## monoclinic CaB3O3(OH)5·4H2O in P2_1/c
r²SCAN+rVV10, Reuss's bound at 300 K results
bulk modulus: 30 GPa

## Cu6Sn5 in C2/c
rev-vdW-DF2 results
isotropic shear modulus: 35.9 GPa
E (polycrystalline average): 94.2 GPa
isotropic transverse contraction ratio: 0.312
elastic modulus C11: 140 GPa
elastic modulus C12: 59.1 GPa
elastic modulus C13: 55.8 GPa
observed: shear modulus = 32.68 GPa (293 K, from Young's modulus and Poisson's ratio measured in compression), Young's modulus = 130 GPa (nanoindentation), Poisson's ratio = 0.31 (ultrasonic pulse-echo)

## orthorhombic Rb4Ge(P2Se6)2 in Pca2_1
DFT (LDA) results
ΔH_f: -0.53 eV/atom

## wulfenite (PbMoO4)
DFT-r2SCAN results
static k value: 27.0
observed: static permittivity = 40.6 (along c, 297.5 K)

## aragonite (CaCO3)
r²SCAN+rVV10 results
ΔH_f: -2.48 eV/atom
observed: formation enthalpy = -1207.1 kJ/mol (aragonite)

## cubic PbF2 in Fm-3m, structure from r2SCAN relaxation
r²SCAN with independent particles and r²SCAN's gap results
clamped-ion dielectric permittivity ε(∞): 3.44
observed: electronic permittivity = 2.9 (fluorite, approximate value)

## L21 Ni2ZrAl
revPBE results
mean atomic volume: 14.6 Å³ per atom

## orthorhombic Re2O7 in P2_12_12_1
DFT-HSE06 results
remark: it relaxed far from the starting structure
calculated smallest direct band-gap energy E_g,dir: 4.39 eV